First-principles data

tetragonal SnSi4Ge5 [#82]
functional: r2SCAN
remark: doubtful
electron effective mass: 0.26 m_e

cubic Cs3Bi (cesium bismuthide) [#225]
functional: PBE
formation energy: -0.33 eV/atom

rhombohedral barium titanate [#160], +1.5% uniaxial strain parallel to [0001]
functional: TPSS
calculated band gap: 2.43 eV
observed: unstrained BaTiO3 (tetragonal, P4mm): band gap 3.3 eV

CuNbO3 [R-3]
functional: PBE+U
remark: doubtful: it includes the strain energy of another functional's geometry
energy relative to the R-3c structure: -11.79 meV/atom

trigonal Al6N5P [#156]
functional: PET-OMAD-S (machine-learned potential)
formation energy: -1.19 eV/atom

SnSiC2 [P-4m2]
functional: r2SCAN
remark: doubtful: it includes the strain energy of another functional's geometry
formation energy: 0.29 eV/atom

SnSiGe2 [Cm], Cm order with 44% unlike pairs
functional: r2SCAN
density of states within about 0.4 eV of the Fermi level: 0.053 states/eV per atom

TiO2 [P6222]
functional: PBE
lowest optical phonon at the zone centre (negative if imaginary): 11.80 cm⁻¹

cubic MoFe2Al [#225], lattice parameters set to CrFe2Al values
functional: SevenNet-l3i5 (machine-learned potential)
longitudinal speed of sound in a polycrystal: 6.640 km/s
transverse speed of sound in a polycrystal: 2.751 km/s
elastic Debye temperature: 411.8 K

L12 Fe3Ni
functional: PBEsol
remark: doubtful
density: 8.908 g/cm³
mean distance to the nearest neighbour: 2.461 Å
lattice constant a: 3.481 Å
mean distance from the Ni site to its 12 nearest neighbours: 2.461 Å

monoclinic Sc5SbSe4Te5 [#8]
functional: revPBE
hole mass (harmonic mean over directions): 0.394 m_e

tetragonal LiOH (lithium hydroxide) [#129]
functional: PBE+D3(BJ)
hole mass (harmonic mean over directions): 1.788 m_e

trigonal NiCuAl [#156], under biaxial strain of +3.6% in the (10-10) plane
functional: PBEsol
density of states at the Fermi level: 0.527 states/eV per atom
mean Fermi velocity: 5.012 10⁵ m/s
energy relative to the unstrained cell: 21.73 meV/atom
mean in-plane stress, positive in tension: 7.511 GPa

rhombohedral RbLuAsI [#160], 4 GPa
functional: HSE06@PBE
calculated smallest direct gap: 2.523 eV

orthorhombic ZrGeO4 (zirconium germanate) [#31], under biaxial strain of +1.5% in the (100) plane
functional: r2SCAN
lattice constant a: 3.064 Å
lattice constant b: 9.473 Å
lattice constant c: 4.682 Å
density: 5.568 g/cm³
mean distance to the nearest neighbour: 1.958 Å
shortest distance from Zr to its first shell of neighbours: 2.047 Å

ScTi3N4 [Cmmm]
functional: PBEsol
volume: 9.7 Å³/atom

tetragonal NbAs (niobium arsenide) [#109], under biaxial strain of +1.2% in the (001) plane
functional: PBEsol
lowest optical phonon at the zone centre (negative if imaginary): 147.8 cm⁻¹

rhombohedral Cu2F3 [#167]
functional: WC
magnetic moment: 0.20 μB/atom

hexagonal MoSSe [#186]
functional: LDA
remark: doubtful: the k-points may have missed a band edge, or a crossing of bands
calculated band gap: 0.63 eV
observed: MoSSe (Janus 1H monolayer, P3m1): optical gap 1.75 eV (monolayer, 77 K, photoluminescence)

monoclinic Ge3Si2C7 [#8], biaxially strained by +2.4% in the (100) plane, cell otherwise fixed
functional: GFN1-xTB (tight binding)
density of states within about 0.4 eV of the Fermi level: 0.194 states/eV per atom

La-123 (La-123), under biaxial strain of +3% in the (001) plane
functional: PBE
energy relative to the unstrained cell: 17.16 meV/atom
mean in-plane stress, positive in tension: 6.261 GPa

monoclinic Co3NiSi8 [#12], -1.2% uniaxial strain parallel to [001]
functional: PBE
lattice constant a: 12.68 Å
lattice constant b: 3.822 Å
lattice constant c: 6.505 Å
density: 4.926 g/cm³
mean distance to the nearest neighbour: 2.313 Å
shortest distance from Ni to its first shell of neighbours: 2.343 Å

monoclinic Al4PAs3 [#8]
functional: GFN1-xTB (tight binding)
remark: without LO-TO splitting
highest zone-center phonon: 393 cm-1

rhombohedral Mn3FeSi4 [#146]
functional: rSCAN
magnetic moment: 0.88 μB/atom

orthorhombic Hf2SiGeO8 [#47]
functional: rSCAN
calculated smallest direct gap: 2.239 eV

Bi2Se3 [Pnma]
functional: PBE+D3(BJ)
volume: 27.4 Å³/atom
observed: volume 28.11 Å³/atom (diffraction)

orthorhombic TiSi3O8 [#65]
functional: PBEsol
volume: 8.6 Å³/atom

trigonal HfMoSeTe3 [#156], under biaxial strain of -1% in the (0001) plane
functional: rev-vdW-DF2
strain normal to the (0001) plane: 1.056 %

trigonal Sn2S2SeTe [#156], under biaxial strain of -1% in the (0001) plane
functional: PBE+D3
volume: 26.1 Å³/atom

tetragonal Ca2TiCoO6 [#123]
functional: PBEsol
magnetic moment: 0.15 μB/atom

tetragonal ZrSe2 (zirconium diselenide) [#137]
functional: LDA
volume: 22.7 Å³/atom

hexagonal Y10Ge3Si3 [#189], under uniaxial strain of -2.25% in the [0001] direction, other dimensions fixed
functional: PBEsol
remark: doubtful: the average over energy may be far from the value at the Fermi level itself, and can even change the other way
density of states within about 0.4 eV of the Fermi level: 0.674 states/eV per atom